DFT results

| Formula | Symmetry | System | Functional | Remark | Result | experimental value |
|---|---|---|---|---|---|---|
| Cd3HgZn2Te6 | Cm | +3% biaxial strain parallel to (100) | hybrid DFT (HSE06) | - | calculated Eg^dir 1.134 eV; strain energy per atom 8.515 meV/atom; average in-plane stress (σxx + σyy)/2 (tensile > 0) 1.342 GPa | - |
| CaCd3O4 | Pmmm | - | DFT (LDA) | doubtful: the gap is so narrow that the bands may be crossed or inverted | calculated Eg^dir 0.146 eV | - |
| Al2S2Te | I4_1md | in the Ga2S2Te lattice | PBE0 | - | calculated Eg^dir 4.393 eV | - |
| BeTe | F-43m | +2.4% biaxial strain in the (110) plane, other dimensions held | HSE12s | - | calculated Eg^dir 4.119 eV | unstrained BeTe (F-43m): smallest direct gap = 4.2 eV |
| ordered Cs0.5Na0.5MgSb0.25As0.75 | I4mm | - | DFT (r2SCAN) | - | calculated Eg^dir 1.389 eV | - |
| Mg2Al2S3Te2 | P-3m1 | -2.4% biaxial strain parallel to (0001) | optB86b-vdW | - | calculated Eg^dir 2.682 eV | - |
| lithium phosphate | P-43m | - | B1WC | - | calculated Eg^dir 7.387 eV | Li3PO4 (Pnma): optical gap = 8.16 eV (single crystal, 293 K, optical absorption edge at K = 100 cm-1) |
| zinc-blende cadmium telluride | F-43m | -1.6% axial strain in the [110] direction | hybrid DFT (HSE06) | - | calculated Eg^dir 1.454 eV; strain energy per atom 1.195 meV/atom; σ (uniaxial, tension positive) -0.675 GPa | unstrained CdTe (zincblende, F-43m): band gap = 1.43 eV (298 K) |
| In2Ge2O7 | Fd-3m | - | hybrid DFT (HSE06) | - | calculated Eg^dir 3.178 eV | In2Ge2O7 (C2/m): band gap = 4.43 eV |
| 2H-silicon carbide | - | [1-100], [11-20] shear strain component = +4.5% | hybrid DFT (HSE06) | - | calculated Eg^dir 4.966 eV | unstrained SiC (cubic, F-43m): smallest direct gap = 6.0 eV (300 K) |
| MgTl2SiS4 | I-42m | - | hybrid DFT (HSE06) | - | calculated Eg^dir 1.585 eV; hole effective mass (harmonic mean over directions) 0.672 m₀ | - |
| HfPt3S8 | P-3m1 | +3% biaxial strain parallel to (0001) | HISS+SOC | - | calculated Eg^dir 1.999 eV | - |
| Cu2ZnSiS2Se2 | Fmm2 | - | hybrid DFT (HSE06) | - | calculated Eg^dir 1.988 eV | - |
| LiIn2SbTe2 | I-4m2 | - | CAM-B3LYP | - | calculated Eg^dir 3.391 eV | - |
| Sc2GeSb2Te7 | P-3m1 | +1% biaxial strain in the (0001) plane | B3PW91 | - | calculated Eg^dir 1.391 eV | - |
| LaLu3N2Se2F2 | Cm | -0.5% biaxial strain parallel to (010) | hybrid DFT (HSE06) | - | calculated Eg^dir 2.812 eV | - |